Formula	Space group	System	Theory	Remark	Result	expt.
Ga₂Ge₂O₇	Fd3̄m, cubic	-	DFT-PBEsol	-	harmonic average of the effective mass of holes over crystal directions 1.569 m0	-
CaB₂PtO₆	R3̄, rhombohedral	biaxially strained by +1.5% in the (101̄0) plane, cell otherwise fixed	SCAN	doubtful	harmonic average of the effective mass of holes over crystal directions 2.313 m0	-
hexagonal InGaO₃	P6₃/mmc, hexagonal	-4.5% (112̄0) biaxial strain	DFT-PBE	-	harmonic average of the effective mass of holes over crystal directions 1.511 m0; elastic strain energy 37.82 meV atom⁻¹; avg. in-plane stress (+ = tension) -10.71 GPa	-
BaSrTi2O6	I4mm	+5.4% shear strain between [100] and [001]	DFT-PBEsol	doubtful: the cells may differ in a second way, such as a distortion that only some of them made, so their differences needn't come from the stated change	harmonic average of the effective mass of holes over crystal directions 1.216 m0; elastic strain energy 11.58 meV atom⁻¹; shear stress 5.801 GPa	-
InAlO₃	R32, rhombohedral	lattice fixed to that of InGaO₃	DFT-PBE	doubtful	harmonic average of the effective mass of holes over crystal directions 1.918 m0	-
NaCuHfN₂	P4̄m2, tetragonal	-	DFT-PBEsol	-	harmonic average of the effective mass of holes over crystal directions 1.396 m0; Voigt–Reuss–Hill shear modulus 39.29 GPa; E_Hill 100.3 GPa; c13 22.75 GPa; c33 85.07 GPa	-
ordered CsCl₀.₆Br₀.₄	Cmmm, orthorhombic	-	DFT-PBE	-	harmonic average of the effective mass of holes over crystal directions 1.286 m0	-
ordered Sn₀.₇₅Ge₀.₂₅Se	Pm, monoclinic	-1% (001) biaxial strain	optB88-vdW	-	harmonic average of the effective mass of holes over crystal directions 0.279 m0; elastic strain energy 1.478 meV atom⁻¹; avg. in-plane stress (+ = tension) -0.838 GPa	-
cubic CsPbBr₃	-	uniaxially strained by +0.8% along [111]	DFT-PBE	-	harmonic average of the effective mass of holes over crystal directions 0.181 m0; elastic strain energy 0.099 meV atom⁻¹; uniaxial stress (tension positive) 0.092 GPa	unstrained CsPbBr3 (Pnma): hole mass = 0.24 m_e (single crystal, angle-resolved photoelectron spectroscopy)
In3GaTe2Se2	P3m1	+2% uniaxial strain along [1-100]	r²SCAN+D3(BJ)	-	harmonic average of the effective mass of holes over crystal directions 0.164 m0; elastic strain energy 2.237 meV atom⁻¹; uniaxial stress (tension positive) 1.197 GPa	-
ordered AlAs₀.₅P₀.₅	R3m, rhombohedral	-	PBE+D3	-	harmonic average of the effective mass of holes over crystal directions 0.278 m0; Voigt–Reuss–Hill shear modulus 43.16 GPa; E_Hill 108.8 GPa; c11 141.3 GPa; c12 47.09 GPa	-
CsCl-type CsH	Pm-3m	+2.25% shear strain between [110] and [001]	DFT-PBE	-	harmonic average of the effective mass of holes over crystal directions 0.483 m0; elastic strain energy 0.165 meV atom⁻¹; shear stress 0.084 GPa	-